Compound	Space group	Case	Functional	Remark	Result	lab value
F1 O3 P1 Sr1	P2₁/c	-	r²SCAN	without LO-TO splitting	top zone-centre optical mode 1200 cm-1	highest zone-centre phonon 1192 cm⁻¹ (powder, ATR infrared spectroscopy)
B2 TaW	-	-	r²SCAN	-	Tc with μ* = 0.10 1.2 K; Tc with μ* = 0.16 0.26 K	-
Ba1 O12 Sr3 Ti4	P4/mmm	p-type conduction	r²SCAN with spin–orbit coupling	-	peak thermoelectric power factor per relaxation time at 300 K 28 ×10¹⁰ W/(m K² s); peak thermoelectric power factor per relaxation time at 600 K 56 ×10¹⁰ W/(m K² s); peak thermoelectric power factor per relaxation time at 900 K 79 ×10¹⁰ W/(m K² s)	-
chalcopyrite CdGeP₂	I-42d	-	r²SCAN	-	pressure dependence ∂νi/∂P of the highest-frequency vibration 7.6 cm-1/GPa; mode Grüneisen parameter of the highest-frequency phonon 1.46; min. Grüneisen γ (modes ≥ 50 cm-1) -1.1; bulk modulus B 74 GPa	-
Cd1 Cu2 Se1 Sn1 Te3	Cm	-	r²SCAN+rVV10	-	one-dimensional rms displacement of Cu atoms at 298 K 0.144 Å; one-dimensional rms displacement of Cd atoms at 298 K 0.140 Å; one-dimensional rms displacement of Sn atoms at 298 K 0.113 Å; one-dimensional rms displacement of Te atoms at 298 K 0.117 Å; one-dimensional rms displacement of Se atoms at 298 K 0.117 Å	-
Hf2 Si1	I4/mcm	-	PBEsol with spin–orbit coupling	-	electron-phonon coupling strength 0.24; relative contribution of the three lowest phonon branches to λ 17 %; superconducting transition temperature 0.00 K; Tc^aniso 0.00 K; electronic heat capacity coefficient renormalised by electron-phonon coupling 3.9 mJ/(K² mol of formula units); density of states at the Fermi level for both spins 0.44 per eV per atom	-
Ba2 O5 Sc2	Ima2	-	r²SCAN	-	volume per atom 16.3 Å³/atom	-
Ba1 Ca1 Mg1 Te3	Cmcm	conduction electrons	HSE06 with spin–orbit coupling	-	thermopower S with 1e+18 carriers/cm³ at 300 K -388 μV/K; thermopower S with 1e+19 carriers/cm³ at 300 K -199 μV/K; thermopower S with 1e+20 carriers/cm³ at 300 K -62 μV/K	-
Ca2MgNpN4	I4/mmm	-	r²SCAN	-	average on-site IFC (Ca) 176 N/m; average on-site IFC (Mg) 72 N/m; average on-site IFC (Np) 514 N/m; average on-site IFC (N) 163 N/m	-
Zr₂CS MAX phase	P6₃/mmc	S 2p3/2 core electrons	HSE	-	binding energy relative to the Fermi level 162.58 eV	-
Ca1 Sn1 Zn1	P6₃mc	-	r²SCAN	-	electrical resistivity along the a axis at 300 K 32 μΩ-cm; resistivity parallel to c at 300 K 62 μΩ-cm	-
Cd4OS3	Pmn21	-	r²SCAN	-	maximum longitudinal piezoelectric coefficient e33* 0.65 C m⁻²; longitudinal piezoelectric d constant maximised over direction 14.1 pC/N; max. piezo charge constant d (shear mode) 20.6 pC/N; hydrostatic charge coefficient dh (absolute value) 0.0 pC/N; effective g33 along the optimum direction 135 mV m/N; maximum thickness-mode electromechanical coupling coefficient k_t² 4.4 %	-